Calculated properties

Formula	Space group	Case	Functional	Remark	Result	observed
CsO3	P21	-	optB86b-vdW	doubtful: it includes the strain energy of another functional's geometry	energy of formation -0.78 eV per atom	-
Cd2Zn3S2Te3	R3m	+2.4% biaxial strain in the (0001) plane	Stillinger-Weber (force field)	-	volume 27.5 Å³ per atom	-
TaZrWSi₆	Fmm2, no. 42	-	LDA	-	density of states within about 0.2 eV of the Fermi level 0.230 states/eV per atom	-
FeSi₂	P4/mmm, no. 123	-	rev-vdW-DF2	-	density of states within about 0.2 eV of the Fermi level 0.413 states/eV per atom; mean Fermi velocity 2.398 10⁵ m/s	-
Ga₇AlAs₇P	R3m, no. 160	-	HSE06	-	calculated smallest direct gap 1.585 eV	-
AlZrIn₆	P4/mmm, no. 123	on the lattice of MgZrIn6	HSE06	-	density of states within about 0.2 eV of the Fermi level 0.378 states/eV per atom	-
Mn2CdGe	I4mm	-	PET-OMat-S (machine-learned potential)	-	bulk modulus 39 GPa	-
GdFe₂Si₂	I4/mmm, no. 139	on the lattice of LaFe2Si2	PBEsol+SOC	-	net moment 1.38 μB per atom	-
MgLa₂Ga₃	P4/mmm, no. 123	-	WC	-	density of states within about 0.2 eV of the Fermi level 0.659 states/eV per atom	-
Mg₄SeTe₃	I4̄2m, no. 121	-1.6% biaxial strain in the (001) plane	r2SCAN	-	energy relative to the unstrained cell 2.125 meV/atom; mean in-plane stress, positive in tension -0.682 GPa	-
LuCuO2	P63/mmc	-1% biaxial strain in the (10-10) plane	r2SCAN	-	volume 14.3 Å³ per atom	-
PdNb₂S₄TeSe	Cm, no. 8	-	r2SCAN+D3(BJ)	-	density of states within about 0.4 eV of the Fermi level 0.163 states/eV per atom; highest zone-centre vibration of the computed cell 376.9 cm⁻¹; energy of mixing from PdNb2S4Se2 and PdNb2S4Te2 in the C2/m structure -0.595 meV/atom	-
TaNbCo₆	Fm3̄m, no. 225	+3% biaxial strain in the (110) plane	r2SCAN+rVV10	-	density of states within about 0.2 eV of the Fermi level 0.769 states/eV per atom; energy relative to the unstrained cell 34.37 meV/atom; mean in-plane stress, positive in tension 14.96 GPa	-
La₄S₂TeSeH₄	C2/m, no. 12	+2.4% biaxial strain in the (001) plane	r2SCAN	-	static permittivity 16.6	-
CuAg₂Ni₃O₆	C2/m, no. 12	-	r2SCAN	doubtful	energy of formation -0.75 eV per atom	-
Ti₂MoSn	P4/mmm, no. 123	-	PET-OMat-S (machine-learned potential)	-	volume 17.4 Å³ per atom	-
CoNi₂Ga₃	P4/mmm, no. 123	-	LAK	doubtful: it includes the strain energy of another functional's geometry	energy of formation -0.19 eV per atom	-
Mg₄ClF₇	Pm, no. 6	-	PET-MAD-S 1.6 (machine-learned potential)	-	volume 13.7 Å³ per atom	-
Cs₂TlGaSe₆	Cm, no. 8	-	LDA	-	energy of formation -0.48 eV per atom	-
Ag2GeTe3	Cmc21	-	MACE-MPA-0 (machine-learned potential)	-	elastic Debye temperature 133.0 K	-
TiSi₂Se₆	P3̄1m, no. 162	-	MS1	-	calculated band gap 0.00 eV	-
CsSr₂Nb₃O₁₀	P4/mmm, no. 123	-	r2SCAN+D3(BJ)-ATM	-	energy of formation -3.10 eV per atom	-
RbLiZnO₂	P3m1, no. 156	-	TM	-	mean electron mass 0.29 electron masses	-
rock-salt InN	Fm3̄m, no. 225	+3% uniaxial strain along [110]	optB88-vdW	-	density of states within about 0.2 eV of the Fermi level 0.191 states/eV per atom; mean Fermi velocity 2.767 10⁵ m/s; energy relative to the unstrained cell 8.747 meV/atom; uniaxial stress, positive in tension 6.786 GPa	-
HgP₂	I4₁22, no. 98	-	r2SCAN	-	density of states within about 0.2 eV of the Fermi level 0.062 states/eV per atom	-
chalcopyrite CuInSe₂	-	+0.8% biaxial strain in the (110) plane	HSE06	-	volume 25.1 Å³ per atom	unstrained CuInSe2 (I-42d): volume = 24.30 Å³/atom (293 K, diffraction)
YNiSb	F4̄3m, no. 216	-2.4% biaxial strain in the (001) plane	PBEsol	-	calculated smallest direct gap 1.217 eV	-
YCo3B2	P6/mmm	at 20 GPa	HSEsol	-	density of states within about 0.2 eV of the Fermi level 0.286 states/eV per atom	-
ScGaAl₂N₄	P4mm, no. 99	at 4 GPa	r2SCAN	-	volume 9.3 Å³ per atom	-
NiPdSn	I4/mmm, no. 139	-	r2SCAN	-	energy of formation -0.24 eV per atom	-
SrO₃	Aea2, no. 41	+1.5% shear strain between [100] and [010]	WC	-	energy relative to the unstrained cell 0.321 meV/atom; shear stress 0.476 GPa	-
Sc₂Au₂CuZnAl₂	P4̄m2, no. 115	-	PET-MAD-S 1.6 (machine-learned potential)	-	shear modulus (Hill average) 30.27 GPa; Young's modulus (Hill average) 82.80 GPa; elastic constant C11 153.2 GPa; elastic constant C12 69.13 GPa; elastic constant C13 90.83 GPa; elastic constant C33 129.9 GPa	-